With RPBE, we obtain for KInO2 (No. 122) (compare: structure) a RPBE equilibrium volume of 20.00 Å3/atom and a RPBE enthalpy of formation ΔHf at 0 K of -1.397 eV/atom.

With DFT (PBE), we obtain for elpasolite K2LiGaF6 (No. 225) an enthalpy of formation of -2.8 eV/atom.

Calculations on PbMn2O3(CO3) (No. 2) with r²SCAN+rVV10 yield an enthalpy of formation of -1.8 eV/atom.

With r²SCAN+rVV10, we obtain for AlBS3 (No. 12) a mean atomic volume of 16 Å3/atom.

Calculations on Li3CrN2 (Ibam) with r2SCAN meta-GGA yield a density of 3.02 g/cm³, a decomposition energy ΔEd (compound minus competing phases) of 93 meV/atom, a cohesion energy of 3.60 eV/atom and a DOS at the Fermi level of 0.15 per eV per atom.

Calculations on Zn2GaPN4 (No. 121) with r²SCANh yield a computed lowest direct bandgap of 3.59 eV, a density of 5.68 g/cm³ and a decomposition energy ΔEd (compound minus competing phases) of 23 meV/atom.

Calculations on Zr2Te3I (No. 164) with r²SCAN+rVV10 yield a mean atomic volume of 31 Å3/atom.

Calculations on NaNO3 (No. 176) with r2SCAN meta-GGA yield a mean atomic volume of 13 Å3/atom. Experiment gives NaNO3 (R-3c) a volume of 12.48 Å³/atom (293 K, diffraction).